| Formula | Functional | Heat of formation [eV/atom] | lab value |
|---|---|---|---|
| C15 HfMo<sub>2</sub> | r2SCANh | -0.2 | formation enthalpy = -19.2 kJ/mol (powder, high-temperature direct synthesis calorimetry) |